Q: What does PBE give for the MgZnSSe (11-20) surface [P3m1] (film thickness 8.1 Å)?
A: The electron affinity (EA) is 3.57 eV.

Q: What does PBEsol give for tetragonal cesium hydrogen difluoride?
A: The calculated E_gap is 6.58 eV.

Task: estimate the SevenNet-0+D3(BJ) (machine-learned potential) result for SnGeSi2O8 [C2].
Answer: formation energy -2.19 eV/atom

Experimentally, bulk SiO2 (P42/mnm) has an optical gap of 8.75 eV (single crystal, 290 K, optical absorption threshold).
Task: estimate the HSE06@PBE result for the (001) surface plane of stishovite (silica) (film thickness 8.1 Å).
Answer: calculated E_gap 4.55 eV

Task: estimate the PBEsol result for TiGeN2O [Cc].
Answer: K_0 82 GPa

Task: estimate the LDA result for the rock-salt titanium nitride (001) surface [Fm-3m] (film thickness 10.6 Å).
Answer: E_surf 1.76 J m⁻²

Q: What does PBE give for Fe substituting for Sn in pyrite-type SnO2 [Pa-3] (1 in 8)?
A: The net spin magnetic moment per cell is 2 Bohr magnetons and the maximum atom-resolved spin moment is 1.690 Bohr magnetons.

Task: estimate the LDA result for the (010) surface of InGaAlSb3 [Imm2] (8.9 Å film).
Answer: electron affinity (EA) 4.07 eV

Q: What does HSE06 give for neutral antisite S on the Se sublattice in a sheet of ordered GaSe0.5S0.5 (32 atoms per supercell)?
A: The calculated largest energy gap near the Fermi level is 3.193 eV and the calculated occupied-unoccupied gap is 3.193 eV.

Q: What does r2SCAN+D3(BJ) give for a neutral missing Ba atom in BaTlSiH [P3m1] (36 atoms per supercell)?
A: The calculated largest energy gap near the Fermi level is 0.345 eV and the calculated occupied-unoccupied gap is 0.000 eV.

Task: estimate the r2SCAN result for the manganese disulfide (001) surface [Pa-3] (film thickness 10.9 Å).
Answer: calculated E_gap 0.00 eV

Q: What does LDA give for a two-dimensional (2D) nanosheet of MoSeTe [Pmma] (2 layers thick)?
A: The ionization potential (IP) is 5.07 eV.

Q: What does PBEsol give for ZnSnAsP [Cc]?
A: The calculated E_gap is 0.33 eV.

Q: What does PBEsol give for W substituting for Zr in HfZrTiN3 [P3m1] (1 in 4)?
A: The electronic density of states near the Fermi level (within about 0.4 eV) is 0.355 states/eV per atom.

Q: What does PBEsol give for the NiCuAl (11-20) surface [P3m1] (film thickness 6.7 Å)?
A: The electronic density of states near the Fermi level (within about 0.2 eV) is 0.808 states/eV per atom.

Q: What does TPSS give for neutral antisite Sb on the As sublattice (site 6 of 7) in ordered AlAs0.875Sb0.125 [Pm] (32-atom cell, μ_i = μ_i(pure element)) (remark: doubtful: it includes the strain energy of another functional's geometry)?
A: The formation energy E_f is 1.04 eV.

Q: What does PBEsol give for the YScInN3 (010) surface [Imm2] (film thickness 7.0 Å)?
A: The ionization potential (IP) is 3.93 eV.

Task: estimate the HSE06@PBE result for the Mg2Cd2Se3Te (11-20) surface [P3m1] (film thickness 11.0 Å).
Answer: calculated E_gap 2.43 eV

Task: estimate the MACE-MPA-0 (machine-learned potential) result for a neutral missing Ir atom in Re3Ir [I4/mmm] (32-site supercell, μ_Re at the Re-rich limit).
Answer: formation energy E_f 3.18 eV

In the lab, CdF2 (Fm-3m) shows a band gap of 8.0 eV (approximate value).
Q: What does LDA (VWN) give for cubic cadmium fluoride?
A: The calculated E_gap is 2.78 eV.

Q: What does PBE give for neutral interstitial H in BST50 [P4mm] (30-atom cell, μ_i = μ_i(pure element))?
A: The formation energy E_f is 1.16 eV.

Q: What does r2SCAN give for CdIn2SeS3 [P1]?
A: The mean atomic volume is 27.0 Å³/atom.

Task: estimate the PBEsol result for the (100) surface of HfPtGe2 [Pmn21] (7.6 Å film).
Answer: electronic density of states near the Fermi level (within about 0.2 eV) 0.558 states/eV per atom

Task: estimate the PBE result for HfZr7C6N2 [C2/m].
Answer: formation energy -1.27 eV/atom